{"compound": "ZrNiPd2", "space_group": "I4/mmm, #139", "method": "r²SCAN", "volume [Å³/atom]": 15.2}
{"compound": "BaZrF6", "space_group": "Cmme", "method": "r²SCAN", "volume [Å³/atom]": 15.0, "observed": "volume 15.02 Å³/atom (293 K, diffraction)"}
{"compound": "AcReN3", "space_group": "Pm-3m, #221", "method": "r²SCAN+rVV10", "volume [Å³/atom]": 12.6}
{"compound": "ThCoIr2Si2", "space_group": "Cmmm, #65", "method": "r²SCAN", "volume [Å³/atom]": 15.7}
{"compound": "Zr6FeSb2", "space_group": "P-62m, #189", "method": "r²SCAN", "volume [Å³/atom]": 21.5}
{"compound": "lanthanum stannate (La2Sn2O7)", "space_group": "Fd-3m, #227", "method": "r²SCAN", "volume [Å³/atom]": 14.0}
{"compound": "Li5AgAs2", "space_group": "R-3m, #166", "method": "HSE06", "volume [Å³/atom]": 17.1}
{"compound": "NaSnP", "space_group": "P63mc", "method": "r²SCAN", "volume [Å³/atom]": 26.3}
{"compound": "Hf2ReOs", "space_group": "Fm-3m, #225", "method": "PBEsol", "volume [Å³/atom]": 16.9}
{"compound": "Li2La3I5", "space_group": "P-3m1, #164", "method": "r²SCAN+rVV10", "volume [Å³/atom]": 30.0}
{"compound": "hexagonal GST225", "method": "r²SCAN+D4", "volume [Å³/atom]": 30.7}
{"compound": "lithium hexafluoromolybdate(IV) (Li2MoF6)", "space_group": "P21/c, #14", "method": "r²SCAN+U", "volume [Å³/atom]": 11.1, "observed": "Li2MoF6 (P42/mnm): volume 11.21 Å³/atom (diffraction)"}
{"compound": "Fe2TiSi", "space_group": "I4/mmm, #139", "method": "r²SCAN", "volume [Å³/atom]": 11.3}
{"compound": "BaPdP2", "space_group": "Cmcm, #63", "method": "r²SCAN+rVV10", "volume [Å³/atom]": 23.6}
{"compound": "Ba3ZrO5", "space_group": "Pmm2, #25", "method": "r²SCAN", "volume [Å³/atom]": 18.2}
{"compound": "YPaAl2C3", "space_group": "Pmn21, #31", "method": "r²SCAN", "volume [Å³/atom]": 14.4}